{"formula": "Fe5Ga", "sg": "Cmmm, #65", "case": "-1.6% biaxial strain parallel to (001)", "xc": "r²SCAN+rVV10", "net spin moment [μB per atom]": 2.2}
{"formula": "K3OCl", "sg": "P4/mbm, #127", "case": "in the K3OBr lattice", "xc": "HSE", "computed E_g [eV]": 2.2}
{"formula": "Au2CrInO4", "sg": "C2/m", "xc": "optB86b-vdW+U", "remark": "not the ground state", "largest on-site spin moment [Bohr magnetons]": 2.953}
{"formula": "Ti2CuGe", "sg": "P4/mmm, #123", "xc": "HSE", "wavenumber of the lowest-lying optical phonon at the Brillouin zone centre (negative if imaginary) [cm⁻¹]": 127.5}
{"formula": "3R-LaCuO2", "case": "+1.2% biaxial strain parallel to (0001)", "xc": "HSE", "remark": "without LO-TO splitting", "ω_max(Γ) [cm⁻¹]": 641, "measured": "unstrained LaCuO2 (3-layer polytype, R-3m): highest zone-centre phonon = 652 cm⁻¹ (powder, Raman)"}
{"formula": "Heusler Co2MnGa", "sg": "Fm-3m", "case": "-1% biaxial strain in the (111) plane", "xc": "N12", "near-Fermi-level density of states (DOS, window half-width ≈ 0.2 eV) [states/eV per atom]": 0.514, "mean carrier speed at the Fermi energy [10⁵ m/s]": 1.811, "spin polarization near the Fermi level [%]": 79.05, "largest on-site spin moment [Bohr magnetons]": 2.589, "energy relative to the unstrained structure [meV/atom]": 3.300, "mean in-plane normal stress in the tension-positive convention [GPa]": -4.559, "measured": "unstrained Co2MnGa (L21, Fm-3m): ordered moment = 3 μB (for Mn)"}
{"formula": "rock-salt TiC", "sg": "Fm-3m", "xc": "r²SCAN+rVV10", "near-Fermi-level density of states (DOS, window half-width ≈ 0.2 eV) [states/eV per atom]": 0.127, "direction-averaged ω_p [eV]": 3.814, "⟨ρλ⟩ (orientational average) [10⁻¹⁶ Ω m²]": 23.37}
{"formula": "MgZn5Se6", "sg": "P3m1, #156", "xc": "HSE", "computed minimum vertical band gap [eV]": 2.515}